| crystal | symmetry | system | functional | result | measured |
|---|---|---|---|---|---|
| La2MgO4 | I4/mmm, tetragonal | under biaxial strain of -0.8% in the (001) plane | LAK | mean electron effective mass 0.56 m_e | - |
| TaAlO4 | C2/m, monoclinic | - | DFT-PBE | volume 12.1 Å³/atom | volume 11.73 Å³/atom (diffraction) |